Calculations on CaFeSi2O6 in C2/c with HSE06+D3, Reuss's bound, as under hydrostatic pressure yield a bulk modulus of 118 GPa. Experiment gives it a bulk modulus of 117 GPa (monoclinic clinopyroxene, single crystal, 300 K, single-crystal XRD in diamond anvil cell).
With rVV10, we obtain for Cl5 K1 Pb2 in P21/c a bulk modulus of 29 GPa.
With DFT-PBEsol, we obtain for inverse spinel CoFe2O4 in Imma a bulk modulus of 184 GPa. Experiment gives CoFe2O4 (inverse spinel, Fd-3m) a bulk modulus of 179.4 GPa (298 K, reciprocal of compressibility).
Calculations on Cd1 Te1 with DFT (LDA) yield a bulk modulus of 46 GPa. In the lab, it shows a bulk modulus of 42.1 GPa.